Compound & Symmetry & Theory & B$_{0}$ [GPa] & measured \\
\hline
Hg$_{4}$MnTe$_{4}$S & #82 & r2SCAN+rVV10 & 46 & - \\
Ni$_{16}$Sn$_{15}$PO$_{48}$ & #146 & r2SCAN+U & 178 & - \\
Gd$_{2}$Os$_{3}$B$_{5}$ & #5 & DFT-r2SCAN & 177 & - \\
hexagonal pentatitanium trisilicide & - & r2SCAN+rVV10 & 151 & bulk modulus 140 GPa (single crystal, Hill average of elastic constants measured by resonance) \\